According to r2SCAN0, α-boron oxide (P3_121) has a volume of 9.0 Å³/atom. Measurements on it find a volume of 9.05 Å³/atom (diffraction).
According to DFT (r2SCAN), Ta4Si (C2) has a volume of 17.2 Å³/atom.
At the DFT (r2SCAN) level, ordered BaSn0.5Ge0.5O3 (P6_3/mmc) shows a volume of 13.4 Å³/atom.
At the r2SCAN+rVV10 level, SnNb2O5 (P2_1/c) shows a volume of 13.8 Å³/atom.
At the DFT (PBEsol) level, V9Cr3Ni4 (P-42m) shows a volume of 11.9 Å³/atom.
According to r2SCAN+rVV10, LiBa4GaSb4 (I222) has a volume of 36.0 Å³/atom.
At the r2SCAN+U level, LaCuO3 (Pnma) shows a volume of 11.6 Å³/atom. Experiment gives LaCuO3 (P4/mmm) a volume of 11.59 Å³/atom (diffraction).
At the r2SCAN+rVV10 level, Bi2Se5 (P-3) shows a volume of 30.2 Å³/atom.
According to r2SCAN+U, Be2V(PO4)2 (P-3c1) has a volume of 10.2 Å³/atom.
According to r2SCAN+rVV10, Ga(CO3)F (Pnma) has a volume of 10.9 Å³/atom.
At the DFT (r2SCAN) level, Y3Cu4 (R-3) shows a volume of 19.7 Å³/atom.
At the r2SCAN+rVV10 level, ScSnSbS5 (P21/m) shows a volume of 23.4 Å³/atom.
According to r2SCAN+rVV10, HfMo2O5 (C2/c) has a volume of 11.2 Å³/atom.
According to DFT (r2SCAN), NaTaWN4 (I-4) has a volume of 17.8 Å³/atom.
At the DFT (r2SCAN) level, Fe6H (P-4m2) shows a volume of 10.4 Å³/atom.
At the DFT (r2SCAN) level, SrCo2NbN3 (Cmmm) shows a volume of 15.1 Å³/atom.
According to hybrid DFT (HSE06), β-cristobalite silica (I-42d) has a volume of 15.4 Å³/atom. In experiments on SiO2 (P3221), the volume is 12.55 Å³/atom (diffraction).
According to DFT (r2SCAN), barium oxide (Amm2) has a volume of 28.6 Å³/atom.
According to DFT (r2SCAN), Zr(HPO4)F2 (P2) has a volume of 11.9 Å³/atom.
At the DFT (r2SCAN) level, CsSbO3 (R-3) shows a volume of 20.0 Å³/atom.
According to hybrid DFT (HSE06), NiCoO3 (R3) has a volume of 8.7 Å³/atom.
According to DFT (r2SCAN), WRuIr2Pt (C2/m) has a volume of 14.5 Å³/atom.
According to DFT (r2SCAN), Mn6Pd5Al7 (P-62m) has a volume of 14.9 Å³/atom.
According to DFT (r2SCAN), FeCo2Pd (P4/mmm) has a volume of 12.3 Å³/atom.
According to DFT (r2SCAN), Ga2TiO2 (P21212) has a volume of 15.4 Å³/atom.
According to r2SCAN+U, LiNbO3-type lead nickelate has a volume of 11.8 Å³/atom.
At the DFT (r2SCAN) level, Li2Fe3Al3Zr2Ti2O18 (P321) shows a volume of 10.3 Å³/atom.
At the r2SCAN+rVV10 level, PdIn2Se4 (P2_1/c) shows a volume of 27.4 Å³/atom.
At the DFT (r2SCAN) level, Cu5AlO4 (P-3m1) shows a volume of 11.3 Å³/atom.
At the OFR2 level, HfMn3Co3Ni (R-3m) shows a volume of 12.6 Å³/atom.
At the r2SCAN+rVV10 level, AgCu2AsO4 (P-42_1c) shows a volume of 12.8 Å³/atom.
At the DFT (r2SCAN) level, titanium borate (C2/c) shows a volume of 9.4 Å³/atom. Experimentally, TiBO3 (R-3c) has a volume of 9.42 Å³/atom (diffraction).